DFT results

hybrid DFT (HSE06) run on barium lanthanum chloride BaLaCl5 (C2/c, No. 15) finished: cell volume per atom = 28 Å3/atom
PET-MAD-S 1.6 (machine-learned potential) run on strontium gold arsenide Sr2AuAs (R-3m, No. 166) finished: Voigt–Reuss–Hill shear modulus = 18.52 GPa, Young's modulus (Voigt–Reuss–Hill average) = 46.10 GPa, ΔE relative to Fm-3m = 26.22 meV atom⁻¹, Poisson's ratio (Voigt–Reuss–Hill average) = 0.245, longitudinal sound speed in the polycrystalline material = 3.103 km s⁻¹, polycrystalline shear wave velocity = 1.804 km s⁻¹
DFT (r2SCAN) run on Zn2Hf2S5O (P1) finished: direction-averaged hole mass m_h (harmonic mean) = 0.762 m_0, largest normal-mode wavenumber at the simulation cell's Brillouin-zone center = 676.6 1/cm, ZnHfO3–ZnHfS3 mixing energy (R3c endmembers as reference) = 5.769 meV atom⁻¹
DFT-PBEsol run on HgCd5S2Te4 (P3m1, No. 156) finished: cell volume per atom = 31 Å3/atom
MACE-MPA-0 (machine-learned potential) run on BaB2ZrS3O3 (P1, No. 1) finished: cell volume per atom = 18 Å3/atom
DFT (LDA) run on PtNiGe2Si2 (R-3m), +2.4% uniaxial strain along [0001], other dimensions held finished: electronic DOS in a window of about ±0.2 eV centered on the Fermi energy = 0.352 states/eV per atom
DFT-PBEsol run on strontium zirconium oxide SrZrO3 (R-3c, No. 167) finished: cell volume per atom = 14 Å3/atom; vs experimental value: SrZrO3 (Pnma): volume 13.79 Å³/atom (diffraction)
DFT (r2SCAN) run on SrAu4P2 (R-3m) (remark: without LO-TO splitting) finished: highest-frequency Γ mode without LO–TO splitting = 238 1/cm